formula; space group; case; method; remark; result; expt.
ZnNb12Se16; No. 2; -; r2SCAN+rVV10; with most of the surface rearranged; "elongation of the equilibrium shape 1.18; flatness of the equilibrium shape 1.09; share of the equilibrium shape on its main form of face 15 %; mean surface energy of the equilibrium shape 0.89 J/m²; formation energy of a 5 nm particle -0.812 eV per atom; sphericity of the equilibrium shape 0.93"; -
Zr2Au3; No. 129; -; GGA-PBEsol; -; bulk modulus 159 GPa; -
cubic KCaF3; -; -; r²SCAN; -; "density 2.62 g/cm³; energy above competing phases 30 meV/atom; cohesive energy 4.80 eV/atom"; KCaF3 (Pnma): density = 2.67 g/cm³ (single crystal, laser host, lightly Yb-doped)
InGa2As3; No. 9; Co-for-Ga substitution; the study of a defect (r2SCAN+rVV10, against HSE06's band edges); -; "defect's formation energy in mid-gap, under the growth that favours it 1.05 eV; defect's formation energy in mid-gap on its cheapest site, under the growth that favours it 1.02 eV"; -
Nb10C7; No. 12; interstitial F atom; DFT-LDA; -; "binding energy of one added F atom 2.51 eV; volume that one added F atom takes up 4.0 Å³; change of the cell's net moment with one F atom added 0.00 μB"; -
CeB4; No. 127; -; r2SCAN+rVV10; -; bulk modulus 184 GPa; -
Ag2HgSnTe2S2; No. 5; -; the study of doping limits (r2SCAN+rVV10, against HSE06's band edges); -; "n-type doping limit below the conduction-band bottom -0.08 eV; p-type doping limit above the valence-band top 0.20 eV"; -
YZnAsO; P4/nmm; -; DD-RSH-CAM with spin-orbit coupling; -; theoretical band gap 1.78 eV; band gap = 1.9 eV (optical)